Crystal & Symmetry & System & Theory & Remark & Mean atomic volume [Å^3/atom] & expt. \\
\hline
LiPF6 & R-3 & - & PET-OMat-S (machine-learned potential) & - & 11.7 & - \\
LuAlHfO5 & Amm2 & - & MACE-MPA-0 (machine-learned potential) & - & 13.2 & - \\
NaCl-type magnesium selenide & - & +0.75% uniaxial strain along [110] & DFT (PBE) & - & 21.0 & - \\
Zr2CSi & Pmmn & - & PET-MAD-S 1.6 (machine-learned potential) & - & 16.2 & - \\
Ag2BiSbO6 & R3 & - & MACE-MPA-0 (machine-learned potential) & doubtful: it relaxed to a cell whose proportions differ from the given one's by over 8% & 14.9 & - \\
YScN2 & P4/mmm & - & DFT (PBEsol) & - & 12.8 & - \\
MoAl5 & R-3c & - & DFT-LDA & - & 14.8 & volume 15.47 Å³/atom (diffraction) \\
δ-TaN & Fm-3m & - & DFT (PBEsol) & - & 10.5 & TaN (P6/mmm): volume 11.31 Å³/atom (diffraction) \\
Ta4MoC5 & R-3m & - & DFT (PBEsol) & - & 10.8 & - \\
Sr2ZrSnO6 & Fm-3m & - & DFT (PBE) & - & 14.4 & - \\
CoAu2Cu & C2/m & at 3 GPa & CHGNet 0.3.0 (machine-learned potential) & - & 14.8 & - \\
rhombohedral graphite (C) & R-3m & started as R-3m (form 2) & rev-vdW-DF2 & - & 8.7 & volume 8.74 Å³/atom (diffraction) \\
Mg14HfSn & Amm2 & - & MACE-MPA-0 (machine-learned potential) & - & 22.5 & - \\
palladium & - & - & GFN1-xTB (tight binding) & - & 15.8 & volume 14.71 Å³/atom (diffraction) \\
InCu3O2 & R-3m & at 7.5 GPa & DFT (PBEsol) & - & 13.9 & - \\
ordered Sn0.2Si0.8 & R3m & -2.4% biaxial strain in the (0001) plane & SevenNet-0 (machine-learned potential) & - & 22.1 & - \\